revPBE predicts that ordered CdSe₀.₅Te₀.₅ (R3̄m) has a density of states within about 0.2 eV of the Fermi level of 0.307 states/eV per atom and a mean Fermi velocity of 4.254 10⁵ m/s.

DFT (PBE) predicts that ordered Si₁.₅Ge₀.₅C (Imm2) has a density of states within about 0.2 eV of the Fermi level of 0.134 states/eV per atom.

rSCAN gives MnP-type NiSi (Pnma) ((001) plane strained biaxially by +2.4%, remaining dimensions unchanged) a calculated band gap of 0.00 eV. As measured, unstrained NiSi (Pnma) has a band gap of 0 eV (a metal, no gap).

HSE06@PBE predicts that Na₂H₈AsPO₁₀ (Pm) has a calculated smallest direct gap of 6.402 eV.

PET-MAD-S 1.6 (machine-learned potential) predicts that SrSnO3 (Imma) (at 2.5 GPa) has a volume of 13.1 Å³/atom. Experimentally, SrSnO3 (Pnma) at ambient pressure has a volume of 13.07 Å³/atom (diffraction).

SevenNet-l3i5 (machine-learned potential) gives SnZrSe₄ (P4̄m2) a volume of 25.5 Å³/atom.

PET-OMAD-S (machine-learned potential) gives chalcopyrite InCuSe₂ (under uniaxial strain of +2% in the [001] direction) an energy relative to the unstrained cell of 0.945 meV/atom and a uniaxial stress, positive in tension of 0.666 GPa.

DFT (PBE) gives Lu₂Ge₂O₅ (P3̄m1) (P = 2 GPa) an electron effective mass of 0.38 m_e.

DFT (PBEsol) gives Cs2TaNbO6 (Fm-3m) a Poisson's ratio (Hill average) of 0.232, a longitudinal speed of sound in a polycrystal of 6.750 km/s, a transverse speed of sound in a polycrystal of 3.990 km/s and an elastic Debye temperature of 549.1 K.

DFT (PBE) gives Dy3CrPt2Sb3 (I41md) a volume of 24.0 Å³/atom.

PBE0 predicts that AlGa₂ScO₆ (R3) has a calculated smallest direct gap of 6.735 eV.

SevenNet-l3i5 (machine-learned potential) gives wurtzite CuCl (-1% isotropic strain within the (0001) plane) a volume of 19.5 Å³/atom. Measurements on unstrained CuCl (P63mc) find a volume of 21.25 Å³/atom (diffraction).

HSE06 hybrid DFT gives rhombohedral FeBiO₃ (R3c) (P = 10 GPa) a magnetic moment of 0.00 μB/atom. As measured, FeBiO3 (perovskite) has a saturation moment per atom of 0.01 μB (in a saturating field, 5 K, weak ferromagnetism of canted antiferromagnet, epitaxial film, SQUID magnetometry).

DFT (PBEsol) predicts that cubic WO₃ has a lowest optical phonon at the zone centre (negative if imaginary) of -247.9 cm⁻¹.

r2SCAN meta-GGA gives hcp Li (P63/mmc) a volume of 21.1 Å³/atom. As measured, it has a volume of 21.34 Å³/atom (78 K, diffraction).

GLLB-SC gives WMoSSe₃ (P3m1) (under uniaxial strain of -3% in the [0001] direction) an electron effective mass of 0.70 m_e.